First-principles data

* NiAs-type CrSb (space group P6_3/mmc, No. 194), (11-20) facet, 6.0 Å slab: PBE vacuum work function 4.46 eV
* awaruite (Ni3Fe), (111) facet, 6.1 Å slab: vdW-DF-C09 vacuum work function 5.05 eV
* Si2CGe (space group R3m), (11-20) surface, 5.1 Å film: PBE+D3(BJ) vacuum work function 4.85 eV
* W2MoSi6 (space group C222, No. 21), (001) facet, 6.6 Å slab: r2SCAN vacuum work function 4.15 eV
* C54 TiSi2, (001) facet, 6.4 Å slab: PBEsol vacuum work function 3.85 eV [expt.: TiSi2 (Fddd): work function 3.95 eV]
* hcp Cd (space group P6_3/mmc, No. 194), (0001) facet, 5.6 Å slab: SCAN (remark: doubtful: the k-mesh, or the interpolation on it, may be too coarse) vacuum work function 4.16 eV [expt.: Cd (P63/mmc): work function 4.08 eV]
* CoNi3Si2 (space group P2_1/m, No. 11), (010) facet, 7.3 Å slab: LDA vacuum work function 5.25 eV
* VW2CN2 (space group Amm2, No. 38), (010) facet, 8.5 Å slab: r2SCAN+rVV10 vacuum work function 4.65 eV
* AuAl, slab cut parallel to the (100) plane, around 13 angstroms thick, outermost aluminum swapped out for thallium: r2SCAN vacuum work function 3.90 eV
* ordered Ta0.5Nb0.5C (space group C2/m, No. 12), (010) facet, 7.9 Å slab: PBEsol vacuum work function 3.98 eV
* Ba (space group Fm-3m, No. 225), (111) facet, 14.3 Å slab: r2SCAN vacuum work function 2.33 eV [expt.: Ba (Im-3m): work function 2.5 eV (approximate value, photoelectric)]
* ordered Si2.5Ge1.5C (space group Imm2, No. 44), (100) facet, 5.2 Å slab: LDA vacuum work function 4.82 eV
* Bi2Sb4Se3Te6, Sn atom occupying a Sb lattice site (SnSb) (site 1 of 2) in a sheet, 25% Sn doping: r2SCAN vacuum work function 5.06 eV
* V2N3 (space group P-3m1, No. 164), (10-10) facet, 9.6 Å slab: r2SCAN vacuum work function 3.56 eV
* SrAl4, slab cut parallel to the (100) plane, around 11 angstroms thick, outermost aluminum swapped out for gallium: PBEsol vacuum work function 3.70 eV
* orthorhombic NiGe, (010) facet, 3.5 Å slab: PBE vacuum work function 4.74 eV